Calculated properties

compound, symmetry, system, theory, remark, result, lab value
MnFeBr6, R3, +1.2% biaxial strain in the (0001) plane, rev-vdW-DF2, -, volume 26.9 Å³/atom, -
AsSSe2Tl3, "Cm, monoclinic", -, LDA, -, calculated band gap 0.21 eV, -
tantalum nitride (TaN), "P63mc, hexagonal", -, CHGNet 0.3.0 (machine-learned potential), doubtful: it relaxed to a cell whose proportions differ from the given one's by over 8%, volume 13.3 Å³/atom, TaN (P6/mmm): volume = 11.31 Å³/atom (diffraction)
θ-Al2O3, C2/m, -, HSE06@PBE, -, calculated band gap 6.47 eV, band gap = 7.4 eV (θ)
tetragonal thallium indium ditelluride, "I4/mcm, tetragonal", -, LDA, without LO-TO splitting, highest zone-center phonon frequency 187 cm-1, -
MoSSe3Ti, "P3m1, trigonal", -, PBE+D3(BJ), doubtful, density of states within about 0.2 eV of the Fermi level 0.261 states/eV per atom, -
half-Heusler AuLiSb, -, -, LDA, -, density of states within about 0.4 eV of the Fermi level 0.424 states/eV per atom, -
Li4PdCdIn2, R3m, -, PET-OMAD-S (machine-learned potential), without LO-TO splitting, highest zone-center phonon frequency 354 cm-1, -